- Ba3Mg2CdB3O9F3 [No. 146]: DFT (PBE) electron band mass 0.54 mₑ
- InGaAl2Se6 [No. 8]: MACE-MPA-0 (machine-learned potential) GH 13.09 GPa, isotropic Young's modulus in the Voigt–Reuss–Hill (VRH) scheme 32.49 GPa, Poisson's ratio (Hill) 0.241, speed of sound (longitudinal, polycrystalline) 2.936 km/s, transverse elastic wave velocity in the polycrystal 1.715 km/s, elastic Debye temperature θD 189.8 K
- C2/c clinoferrosilite (FeSiO3), ferromagnetic order: DFT (PBEsol) largest single-site spin moment (m_max) 3.549 μB
- Mg2CdHg2Te5 [No. 119]: DFT-LDA average volume per atom 33.1 Å3/atom
- CsW2N6 [Fd-3m], at 7.5 GPa: MACE-MPA-0 (machine-learned potential) average volume per atom 15.0 Å3/atom
- alpha-quartz SiO2 [P3121], +1.2% biaxial strain in the (0001) plane: non-SCC DFTB (tight binding) E(ε) − E(0) 0.828 meV/atom, ⟨σ∥⟩ (tension positive) 0.873 GPa
- Al4C2Ge [No. 160]: rev-vdW-DF2 electronic DOS in a window of about ±0.2 eV centered on the Fermi energy 0.274 states/eV per atom
- SrCaRu2O6 [No. 121]: DFT-LDA net magnetization 0.21 Bohr magnetons per atom
- Mg3CdZn2O6 [No. 8], biaxially strained by -2% in the (001) plane: PBE0@PBE theoretical energy gap 3.65 eV
- cubic perovskite CaTiO3, external pressure of 8 GPa: BLYP average volume per atom 11.5 Å3/atom [measured: CaTiO3 (Pnma) at ambient pressure: volume = 11.18 Å³/atom (diffraction)]
- CrSe2, sheet: DFT (PBE) work function φ 5.52 eV
- Al2NP [No. 38]: PET-OMat-S+D3(BJ) (machine-learned potential) (remark: doubtful: it relaxed to a cell whose proportions differ from the given one's by over 8%; without LO-TO splitting) highest phonon wavenumber at q = 0 (without LO–TO splitting) 881 1/cm
- CaCdNi4O8 [No. 216]: CHGNet 0.3.0 (machine-learned potential) average volume per atom 11.7 Å3/atom
- Al3B3N5Sb [P3m1]: SCAN (remark: doubtful: it includes the strain energy of another functional's geometry) heat of formation -0.48 eV/atom
- MnRhNiSn [No. 216], biaxially strained by +3% in the (111) plane: PET-OMat-S (machine-learned potential) average volume per atom 15.4 Å3/atom
- NbOsO4 [No. 65], uniaxially strained by +2% along [100]: BLYP electronic DOS in a window of about ±0.2 eV centered on the Fermi energy 0.488 states/eV per atom
- IrSbS [No. 31]: HSE06@PBE theoretical energy gap 1.22 eV
- TiSSe, 2D sheet: HSEsol (remark: doubtful) ionisation energy 6.75 eV
- weberite-type Y3TaO7 [No. 20]: AM05 theoretical energy gap 3.45 eV
- Pt3Pd3Sb2 [I-4m2]: DFT (PBEsol) heat of formation -0.33 eV/atom
- GaBP2 [No. 115], fixed InBP2 cell: DFT (PBEsol) (remark: without LO-TO splitting) highest phonon wavenumber at q = 0 (without LO–TO splitting) 595 1/cm
- Ag3In [No. 187]: DFT (r2SCAN) electronic DOS in a window of about ±0.2 eV centered on the Fermi energy 0.240 states/eV per atom, Fermi velocity averaged over the Fermi surface 11.89 10⁵ m/s, GH 22.61 GPa, isotropic Young's modulus in the Voigt–Reuss–Hill (VRH) scheme 62.28 GPa, elastic constant C11 105.6 GPa, elastic constant C12 73.34 GPa [measured: Ag3In (alloy, P63/mmc): Young's modulus = 82.3 GPa (303 K, nanoindentation)]
- WSeTe, 2D sheet: DFT-LDA electron affinity 3.93 eV
- Hf2TiSe6 [R-3], +1.2% uniaxial strain along [11-20]: PBE+D3(BJ) lattice parameter a 6.322 Å, unit-cell parameter c 17.96 Å, D_calc 6.991 g/cc, average nearest-neighbor distance 2.598 Å, shortest bond length from Ti to its first coordination sphere 2.580 Å, first-shell Ti bond distance (max.) 2.588 Å
- SrMgO2 [R-3m]: SevenNet-l3i5 (machine-learned potential) GH 44.81 GPa, isotropic Young's modulus in the Voigt–Reuss–Hill (VRH) scheme 115.0 GPa, elastic constant C11 136.5 GPa, elastic constant C12 67.73 GPa, elastic constant C13 45.55 GPa, elastic constant C33 212.1 GPa
- GaAl2PAs2 [No. 156], uniaxially strained by +0.5% along [0001]: DFT (PBEsol) lattice parameter a 3.960 Å, unit-cell parameter c 9.747 Å, D_calc 3.820 g/cc, average nearest-neighbor distance 2.414 Å, shortest bond length from Al to its first coordination sphere 2.381 Å, first-shell Al bond distance (max.) 2.465 Å
- Zn3Al2SnO8 [No. 8], fixed Cd3Al2SnO8 cell: DFT (PBEsol) electron band mass 0.22 mₑ
- VNbO4 [No. 65]: SevenNet-l3i5 (machine-learned potential) average volume per atom 11.6 Å3/atom
- Sc2TaNbO8 [No. 5], fixed Y2TaNbO8 cell: DFT (PBE) electron band mass 1.77 mₑ
- M'-type YTaO4, external pressure of 5 GPa: DFT (PBE) reciprocal of the direction-averaged inverse hole effective mass 1.905 mₑ
- Ir5B4 [No. 194], biaxially strained by +3% in the (0001) plane: DFT (PBEsol) lattice parameter a 3.614 Å, unit-cell parameter c 17.79 Å, D_calc 16.58 g/cc, average nearest-neighbor distance 2.137 Å, shortest bond length from B to its first coordination sphere 2.024 Å, first-shell B bond distance (max.) 2.459 Å
- Sc3AlN4 [No. 166]: optB88-vdW (remark: doubtful: it includes the strain energy of another functional's geometry) heat of formation -1.96 eV/atom